GFN1-xTB (tight binding) predicts that h-BN (-2% biaxial strain in the (0001) plane) has a calculated minimum direct band gap of 3.532 eV. In experiments on BN (hexagonal (layered), P63/mmc), the smallest direct gap is 6.42 eV (film, 300 K, photocurrent excitation spectroscopy).
rigid-ion Morse (force field) predicts that MgZn4O5 (R3m) (-2.25% biaxial strain in the (0001) plane) has a mean atomic volume of 11.4 Å³ per atom.
DFT-PBEsol gives ordered W0.5Mo0.5N (No. 25) a mean atomic volume of 10.0 Å³ per atom.
PET-OMat-S (machine-learned potential) predicts that Co6MoNb (No. 187) (-2.4% uniaxial strain along [11-20]) has a mean atomic volume of 11.6 Å³ per atom.
DFT-HSE06 gives a two-dimensional crystal of MnCl2 an E_vac − E_CBM of 3.24 eV.
DFT-PBE gives dhcp Al (+3% biaxial strain in the (0001) plane) (remark: without LO-TO splitting) a highest optical phonon frequency at Γ of 329 cm-1.
GLLB-SC predicts that Li8GeO6 (No. 148) has a calculated band gap of 7.22 eV.
DFT-r2SCAN predicts that Ga3AlP3N (No. 160) has a formation energy from the elements of -0.47 eV/atom.